## ordered Sn₀.₂₅Si₀.₇₅ in P-4m2, -0.8% uniaxial strain along [100]
PW91 results
computed direct band gap: 0.449 eV

## B2 RuTi
DFT-PBE results
volume: 15 Å³/atom
lab value: volume 14.42 Å³/atom (diffraction)

## Sc₂GaN₃ (scandium gallium nitride) in I4/mmm
DFT-PBE results
computed direct band gap: 0.513 eV

## Rh2P in Fm-3m
DFT-PBEsol results
density of electronic states g(E) within roughly 0.2 eV on either side of the Fermi level: 0.303 states/eV per atom
mean magnitude of the group velocity on the Fermi surface: 8.941 10⁵ m/s
ħω_p (directional average): 6.776 eV
orientation-averaged ρλ product: 9.609 10⁻¹⁶ Ω m²

## Ca3GeN in Pm-3m
PBEsol+SOC results
computed bandgap: 0.0 eV

## Sc-Cu compound ScCu₂ in I4/mmm
PET-OMAD-S (machine-learned potential) results
elastic tensor component C44: 60.06 GPa
ν_VRH: 0.311

## digold sulfide in Pn-3m, -1% biaxial strain in the (001) plane
DFT-PBEsol results
computed bandgap: 1.8 eV

## half-Heusler yttrium platinum antimonide, at 2 GPa
HSE06@PBE results
computed direct band gap: 1.095 eV
lab value: YPtSb (F-43m) at ambient pressure: band gap 0.16 eV (high-temperature resistivity)

## B₂NAs in P-4m2, +2% biaxial strain in the (100) plane
GFN1-xTB (tight binding) results
volume: 10 Å³/atom

## B₂NP in P3m1, -1.5% biaxial strain in the (0001) plane
DFT-PBE results
volume: 9 Å³/atom

## D022 vanadium trialuminide
DFT-r2SCAN results
volume: 14 Å³/atom

## cubic ReO3 in Pm-3m, -1.2% biaxial strain in the (001) plane
DFT-PBE results
volume: 13 Å³/atom
lab value: unstrained ReO3 (Pm-3m): volume 13.02 Å³/atom (diffraction)

## WRu2Al in Fm-3m
PET-MAD-S 1.6 (machine-learned potential) results
incompressibility: 224 GPa

## Mg-Cd compound Mg₂Cd in Fm-3m, on the lattice of Mg2Sn
DFT-PBEsol results
ρ(300 K): 7 micro-ohm cm

## KO₃Cl phase II
DFT-r2SCAN results
remark: doubtful
c-axis lattice parameter: 8.345 Å

## ordered Ta₀.₅Nb₀.₅Mo in P4/mmm
DFT-PBEsol results
volume: 16 Å³/atom

## cubic lithium iodide
DFT-r2SCAN results
volume: 27 Å³/atom
lab value: volume 27.00 Å³/atom (diffraction)

## BeZn₂S₂Se in P3m1, -1.5% biaxial strain in the (0001) plane
PBEsol+U results
volume: 18 Å³/atom

## HfTiCN in P3m1
DFT-r2SCAN results
volume: 11 Å³/atom

## AuCu3-type YIn₃ in Pm-3m
DFT-PBEsol results
remark: doubtful
density of electronic states g(E) within roughly 0.2 eV on either side of the Fermi level: 0.470 states/eV per atom

## half-Heusler LuPdSb
DFT (LDA) results
remark: doubtful: the gap is so narrow that the bands may be inverted
hole effective mass mh* harmonically averaged over directions: 0.169 m_0

## potassium fluoride in Fm-3m
GW (G₀W₀@PBE) results
computed bandgap: 9.9 eV
lab value: band gap 10.7 eV (rocksalt)

## cuprite (red copper oxide)
DFT-PBEsol results
longitudinal wave speed cL in a polycrystal: 4.657 km s⁻¹
polycrystalline shear wave velocity: 0.879 km s⁻¹
elastic Debye temperature θD: 128.5 K
lab value: longitudinal speed of sound 4.5 km/s (single crystal), Debye temperature 188 K (cuprite, 298 K)

## rutile-type ruthenia, +2.25% uniaxial strain along [110]
DFT (LDA) results
density of electronic states g(E) within roughly 0.2 eV on either side of the Fermi level: 0.622 states/eV per atom
strain-induced change in total energy: 6.762 meV atom⁻¹
applied uniaxial stress (σ > 0 for tension): 10.00 GPa

## TaTiSi (tantalum titanium silicide) in P3m1
DFT-PBEsol results
volume: 16 Å³/atom

## Co-Al compound CoAl₅ in P2/m
EAM (force field) results
incompressibility: 92 GPa

## γ-TiCu
DFT-r2SCAN results
formation enthalpy: -0.2 eV atom⁻¹
lab value: formation enthalpy -22.25 kJ/mol (calorimetry)

## wurtzite boron monophosphide, +1% biaxial strain in the (0001) plane
PET-OMAD-S (machine-learned potential) results
volume: 12 Å³/atom
lab value: unstrained BP (F-43m): volume 11.77 Å³/atom (diffraction)

## GaBAs₂ in P-4m2, +1% biaxial strain in the (001) plane
DFT-PBEsol results
computed bandgap: 0.4 eV

## lead monotelluride in P-6m2
DFT-PBEsol results
minimum optical phonon frequency ω_min at the Γ point (imaginary modes negative): -34.29 1/cm

## Nb₂ZrCN₂ in P3m1
WC results
density of electronic states g(E) within roughly 0.2 eV on either side of the Fermi level: 0.439 states/eV per atom

## wurtzite ZnS in P63mc, +0.75% biaxial strain in the (0001) plane
PET-OMat-S (machine-learned potential) results
remark: without LO-TO splitting
maximum zone-center phonon frequency (no LO-TO splitting): 322 1/cm
lab value: unstrained ZnS (F-43m): highest zone-centre phonon 277 cm⁻¹ (Raman scattering at room temperature)